Calculated properties

Compound	Symmetry	Case	Theory	Remark	Result	expt.
U2O2Te(101) slab	I4/mmm	11.1 Å film	PBEsol+SOC	doubtful	WF 2.45 eV	-
beta-Y2Si2O7	C2/m	Ru substituting for Si, 25% Ru	hybrid DFT (HSE06)	-	computed largest energy gap near the Fermi level 3.016 eV; computed ε(lowest unoccupied) − ε(highest occupied) 3.016 eV	-
Mg2Cd3Te5	I-4m2	(100) surface, 6.9 Å film	hybrid DFT (HSE06)	-	computed E_gap 2.50 eV	Cd0.6Mg0.4Te (alloy, F-43m): band gap 2.35 eV (film, 5 K)
Sc4P2SbAsO16	Immm	-	DFT (PBEsol)	-	formation energy from the elements -2.42 eV atom⁻¹	-
rhombohedral barium bismuthate	R-3	Lu replacing Ba, 1 in 6	optPBE-vdW	doubtful: it includes the strain energy of another functional's geometry	energy of substitution -1.35 eV	-
CsCl-type PdAl	-	Sb replacing Pd, 1 in 16	DFT-LDA	-	electronic density of states near the Fermi level (within about 0.4 eV) 0.294 states/eV per atom	-
CaCuF5	C2/c	-	DFT (r2SCAN)	not the ground state	a-axis length 8.904 Å; b lattice parameter 6.403 Å; c-axis lattice parameter 7.474 Å	-
cadmium sulfide (CdS)	P4_2/mnm	(100) face, 10.6 Å film	DFT-LDA	doubtful: it includes the strain energy of another functional's geometry	surface energy γ 0.35 J m⁻²	-
TiAuAl	F-43m	-	r²SCAN+SOC	-	me* 0.78 m_0	-
KScRu2O6	Imm2	(100) surface, 5.6 Å film	HSEsol	-	net magnetic moment μ 0.40 μ_B/atom	-
Co2AgSn4(0001) slab	R-3m	9.0 Å film	BEEF-vdW	doubtful: it includes the strain energy of another functional's geometry	surface energy γ 0.78 J m⁻²	-
Y3PtIn3Sn2(10-10) slab	P-62m	6.5 Å film	DFT (PBEsol)	-	surface energy γ 0.88 J m⁻²	-